Simulation summary

crystal  symmetry  case  theory  remark  result  measured
Fe3CoPtNi  P4mm  biaxial ε∥ = +0.5%, (001) plane  GGA-PBEsol  -  lattice strain perpendicular to the (001) planes -0.673 %  -
NaTaN2  R-3m  -  LDA+U  doubtful  orientationally averaged effective hole mass (harmonic average) 0.309 m_0  -
ordered Ba0.5Sr0.5TiO3  Pm  -  MACE-MPA-0 (machine-learned potential)  -  mean atomic volume 12.9 Å3/atom  -
nickel bismuthide  P63/mmc  constrained to the NiSb lattice  GGA-PBEsol  -  mean distance to the closest neighbouring atom 2.564 Å; mean bond length between the Bi site and its 6 nearest neighbours 2.592 Å  -
ordered Sr0.5Ca1.5ZnN2  Amm2  biaxial ε∥ = -0.75%, (001) plane  SevenNet-0 (machine-learned potential)  -  total energy per atom referenced to zero strain 0.760 meV/atom; mean in-plane stress (negative in compression) -0.956 GPa  -
FeCoNi2B4  Cm  -  DFT-LDA  -  magnetic moment 0.16 μ_B/atom  -
Si2GeN4  P21/m  uniaxial strain ε = -1% along [100]  GFN1-xTB (tight binding)  -  orientationally averaged effective hole mass (harmonic average) 2.089 m_0; total energy per atom referenced to zero strain 0.641 meV/atom; σ (uniaxial, tension positive) -1.729 GPa  -
Mg3PAs  Cmme  uniaxial strain ε = -1.2% along [001]  optB88-vdW  doubtful: the cell isn't fully relaxed  σ (uniaxial, tension positive) -0.990 GPa  -
InAlTe3  Cm  -  revPBE+D3(BJ)  -  electronic density of states near the Fermi level (within about 0.2 eV) 0.268 states/eV per atom  -
Cs2CuCoF6  Fm-3m  -  PET-OMat-S (machine-learned potential)  without LO-TO splitting  highest optical phonon frequency at Γ 330 cm^-1  -
AuZn3  Pm-3m  -  PBE+D3(BJ)  -  mean atomic volume 14.6 Å3/atom  AuZn3 (Pm-3n): volume 15.43 Å³/atom (diffraction)
YScBN3  Imm2  -  HSE  -  calculated smallest direct gap 1.786 eV  -
CoPtNi  P3m1  -  GGA-PBE  -  electronic density of states near the Fermi level (within about 0.2 eV) 1.143 states/eV per atom; Fermi-surface average of vF 3.354 10⁵ m/s; DOS spin polarization near EF -69.43 %; largest local spin magnetic moment μ_spin 1.850 μB  -
SnSSe  -  nanosheet, in-plane εxx = εyy = +2%  GGA-PBEsol  -  mean distance to the closest neighbouring atom 2.644 Å; thickness excluding van der Waals radii 3.008 Å; minimum first-shell distance around Se 2.701 Å; maximum first-shell Se–neighbour separation r_max 2.701 Å  -
ordered Al0.5Ga1.5O3  Cm  uniaxial strain ε = -1% along [001]  GGA-PBE  -  calculated energy gap 2.45 eV  Al0.5Ga1.5O3 (alloy, monoclinic beta, C2/m): band gap 5.15 eV (film, XPS energy loss onset)
LiCa2LaTi4O12  I4/mmm  at 4 GPa  HSE  -  calculated smallest direct gap 3.493 eV  -
HfSiC2  R3m  -  PET-OMat-S (machine-learned potential)  -  wavenumber of the lowest-lying optical phonon at the Brillouin zone centre (negative if imaginary) 127.9 cm^-1  -
Na3ScCl6  P21/c  -1.6% biaxial strain in the (001) plane  GGA-PBE  without LO-TO splitting  highest optical phonon frequency at Γ 312 cm^-1  -
Nd2MnO4  Fmmm  -  HSE  -  largest local spin magnetic moment μ_spin 3.708 μB  -
fluorite cadmium fluoride  Fm-3m  biaxial ε∥ = -3.6%, (001) plane  r2SCAN+D4  -  calculated energy gap 3.86 eV  unstrained CdF2 (cubic fluorite, Fm-3m): band gap 8.0 eV
B2 CoFe  -  -  r²SCAN  -  E_f -0.23 eV per atom  -
w-indium nitride  -  biaxial ε∥ = +1%, (11-20) plane  SevenNet-l3i5+D3(BJ) (machine-learned potential)  -  mean atomic volume 16.0 Å3/atom  unstrained InN (P63mc): volume 15.39 Å³/atom (diffraction)
ordered MgS0.5Se0.5  P3m1  -  LDA (VWN)  -  calculated energy gap 2.50 eV  -
MgNiO2  C2/m  +0.75% biaxial strain in the (001) plane  r2SCAN+rVV10  -  largest local spin magnetic moment μ_spin 1.668 μB  -
ordered Ga0.5Al0.5N  P3m1  uniaxial strain ε = -1% along [1-100]  HSE06@PBE  -  calculated energy gap 3.85 eV  -
Ti5NbC3N3  P3m1  -2% uniaxial strain along [1-100]  MACE-MPA-0 (machine-learned potential)  -  total energy per atom referenced to zero strain 5.875 meV/atom; σ (uniaxial, tension positive) -9.448 GPa  -
HfSn2SiO8  Pmmm  biaxial ε∥ = -1%, (001) plane  rSCAN  -  orientationally averaged effective hole mass (harmonic average) 2.061 m_0  -
ordered PtRuGe0.5Si1.5  Pm  biaxial ε∥ = -3%, (001) plane  GGA-PBEsol  -  calculated energy gap 0.00 eV  -
ordered Pt5TlAs0.5P0.5  Pmmm  under uniaxial strain of -2.4% in the [100] direction, other dimensions fixed  revPBE  -  electronic density of states near the Fermi level (within about 0.4 eV) 0.236 states/eV per atom  -
ordered PtGe0.375Si0.625  Pm  ε_biax = +1% in the (001) plane, all other strains zero  GGA-PBE  -  mean distance to the closest neighbouring atom 2.455 Å; minimum first-shell distance around Si 2.413 Å; maximum first-shell Si–neighbour separation r_max 2.994 Å  -
Sr2TiFeO6  Fm-3m  -  LAK  doubtful  electronic density of states near the Fermi level (within about 0.2 eV) 0.141 states/eV per atom; DOS spin polarization near EF 98.46 %; largest local spin magnetic moment μ_spin 3.599 μB  -
hcp yttrium  -  -  GGA-PBE  -  mean atomic volume 32.7 Å3/atom  volume 33.79 Å³/atom (diffraction)